Q: What does r²SCAN give for CdGa2Se3Te (space group P1)?
A: The static permittivity is 10.

Q: What does r²SCAN give for Ba3As2P4N8O6 (space group P-1) (+2.4% uniaxial strain along [001])?
A: The energy relative to the unstrained cell is 3.864 meV/atom and the uniaxial stress, positive in tension is 3.728 GPa.

Task: estimate the HSE06 result for Sr2BiTaO6 (space group Fm-3m).
Answer: theoretical smallest direct gap 3.319 eV

Q: What does GFN1-xTB (tight binding) give for As4Ga5Sb (space group Imm2, No. 44)?
A: The lowest optical phonon at the zone centre (negative if imaginary) is 34.98 cm⁻¹.

Q: What does HSE06 give for Ba2MgCdZn2Se6 (space group C2/m) (remark: doubtful)?
A: The hole mass (harmonic mean over directions) is 0.944 m_e.

Q: What does B3PW91 give for CaF2 (space group P4_2/mnm, No. 136)?
A: The theoretical smallest direct gap is 9.304 eV.
When CaF2 (Fm-3m) is measured, the smallest direct gap is 12.1 eV (far-UV reflectance).

Q: What does GGA-PBEsol give for AsMgPd5 (space group P4/mmm, No. 123)?
A: The bulk modulus is 158 GPa.

Task: estimate the HSE12 result for Ba2MnO6Te (space group Fm-3m, No. 225) (remark: not the ground state).
Answer: net moment 0.5 μB/atom

Q: What does EAM (force field) give for AuTi3 (space group P4/mmm, No. 123) (ε_biax = +1% in the (001) plane) (remark: doubtful: it relaxed to a cell whose proportions differ from the given one's by over 8%)?
A: The volume is 18 Å³/atom.
In the lab, unstrained AuTi3 (Pm-3m) shows a volume of 17.83 Å³/atom (diffraction).

Task: estimate the PET-OMat-S (machine-learned potential) result for Ag2BeSe4Si (space group I-4, No. 82).
Answer: energy of formation -0.4 eV/atom

Q: What does GGA-PBEsol give for N4RuTi2Zr (space group R3m, No. 160)?
A: The elastic constant C33 is 328.8 GPa, the elastic constant C44 is 177.8 GPa, the Poisson's ratio (Hill average) is 0.277, the longitudinal speed of sound in a polycrystal is 8.190 km/s, the transverse speed of sound in a polycrystal is 4.546 km/s and the elastic Debye temperature is 699.7 K.

Task: estimate the HSE06 result for Ca3SeTe2 (space group Immm, No. 71).
Answer: bulk modulus 42 GPa

Task: estimate the GGA-PBEsol result for InPOTeSe2 (space group P1).
Answer: lowest optical phonon at the zone centre (negative if imaginary) 50.10 cm⁻¹, mean electronic relative permittivity 8.143 and long-wavelength refractive index (mean over directions) 2.854

Task: estimate the r²SCAN result for BiInTi6 (space group P-6m2, No. 187).
Answer: lattice constant a 5.930 Å, lattice constant c 4.794 Å, density 6.949 g/cm³ and mean distance to the nearest neighbour 2.911 Å

Q: What does HSE06 give for Ta3W2 (space group I4/mmm, No. 139) (same cell size and shape as Ta3Nb2)?
A: The theoretical band gap is 0.0 eV.

Task: estimate the LDA result for AlAs2B (space group Pmm2, No. 25).
Answer: theoretical band gap 0.0 eV

Task: estimate the r2SCAN+D4 result for RbKH2Cl4 (space group I422).
Answer: mean electronic relative permittivity 2.451, long-wavelength refractive index (mean over directions) 1.566 and birefringence (extraordinary less ordinary index) -0.120

Task: estimate the LDA result for Heusler ScPd2Sn (space group Fm-3m) (+1% uniaxial strain along [001]).
Answer: density of states within about 0.2 eV of the Fermi level 0.498 states/eV per atom and mean Fermi velocity 4.899 10⁵ m/s

Q: What does MACE-MPA-0 (machine-learned potential) give for Ba2CdO3 (space group C2/c, No. 15)?
A: The shear modulus (Hill average) is 23.51 GPa, the Young's modulus (Hill average) is 61.58 GPa, the Poisson's ratio (Hill average) is 0.310, the longitudinal speed of sound in a polycrystal is 3.796 km/s, the transverse speed of sound in a polycrystal is 1.993 km/s and the elastic Debye temperature is 243.1 K.

Task: estimate the LDA result for Br2CY2 (space group R-3m, No. 166) (under +2.4% shear between [11-20] and [0001]).
Answer: lowest optical phonon at the zone centre (negative if imaginary) 80.95 cm⁻¹

Q: What does GW (G0W0 from HSE06) give for SiO2 (space group C2)?
A: The theoretical band gap is 9.2 eV.
Measurements on SiO2 (phase not stated) find a band gap of 8.6 eV.

Q: What does r2SCAN+SOC give for InV2 (space group I4/mmm, No. 139) (ε_biax = -3% in the (001) plane)?
A: The density of states within about 0.2 eV of the Fermi level is 0.600 states/eV per atom, the mean Fermi velocity is 4.014 10⁵ m/s, the energy relative to the unstrained cell is 26.75 meV/atom and the mean in-plane stress, positive in tension is -9.251 GPa.

Task: estimate the CAM-B3LYP result for MgPb2S3 (space group P3m1, No. 156) (remark: without LO-TO splitting).
Answer: top optical phonon 379 cm-1

Q: What does LAK give for Fe2Hf3Ni (space group P4/mmm, No. 123) ([100] axis strained uniaxially by +2%)?
A: The density of states within about 0.2 eV of the Fermi level is 0.787 states/eV per atom.